Within TASK, tetragonal Sn3CGe2 [P-4m2, no. 115] (+1.5% uniaxial strain along [001], other dimensions held) is found to have a computed VBM–CBM gap of 0.00 eV. monoclinic Sc3AsS3 [Cm, no. 8] was studied in evGW0@r2SCAN, where its computed VBM–CBM gap equals 3.30 eV. Experiment gives unstrained Hf2Ge (I4/mcm) a band gap of 0 eV (metallic, no gap). Within r²SCAN, Hf2Ge [I4/mcm] (+1.5% uniaxial strain along [110]) is found to have a computed VBM–CBM gap of 0.00 eV. monoclinic ordered AgGaSe0.25S0.25Te1.5 [Pm, no. 6] was studied in r²SCAN, where its computed VBM–CBM gap equals 0.00 eV. Within LDA, rhombohedral COSe [R3m, no. 160] is found to have a computed VBM–CBM gap of 3.45 eV. cubic Au4GeSb3 [Pm-3m, no. 221] was studied in MN12-SX, where its computed VBM–CBM gap equals 0.00 eV. tetragonal AuCsF4 [P4/mmm, no. 123] was studied in HSE03, where its computed VBM–CBM gap equals 0.00 eV. V2MoSe6 [P-1] was studied in rVV10, where its computed VBM–CBM gap equals 0.00 eV. Within WC, Pb3Si3N8 [P-6] (remark: doubtful: the gap is so narrow that the bands may be crossed or inverted) is found to have a computed VBM–CBM gap of 0.09 eV. Within PBEsol+DMFT, orthorhombic Cu3Cr [Pmmn, no. 59] (+1% biaxial strain in the (001) plane) is found to have a computed VBM–CBM gap of 0.00 eV. Within HSEsol, C3Se8 [P-1] is found to have a computed VBM–CBM gap of 1.88 eV. Within GGA-PBEsol, tetragonal TaHfGe [P4/nmm, no. 129] (at 5 GPa) is found to have a computed VBM–CBM gap of 0.00 eV. monoclinic C2H6Mg [P2_1/c, no. 14] was studied in LDA, where its computed VBM–CBM gap equals 3.57 eV. Within HSE06, hexagonal CoMnGe [P6_3/mmc, no. 194] (-2.25% uniaxial strain along [11-20]) is found to have a computed VBM–CBM gap of 0.00 eV. Within WC, rhombohedral AgF2H [R-3m, no. 166] (at 4 GPa) is found to have a computed VBM–CBM gap of 1.37 eV. trigonal Mn3Al7 [P3m1, no. 156] was studied in GGA-PBEsol, where its computed VBM–CBM gap equals 0.00 eV.